Simulation summary

1. 1T-FeI2: LDA spin moment at the Fe site 0.00 μB; vs lab value: ordered moment = 3.7 μB (for Fe)
2. Al2 Fe3 Si4 [Cmcm]: LAK spin moment at the Fe site 1.40 μB
3. cementite (Fe3C): B3LYP spin moment at the Fe site 2.79 μB
4. gillespite I (BaFeSi4O10): r2SCAN+rVV10 spin moment at the Fe site 3.42 μB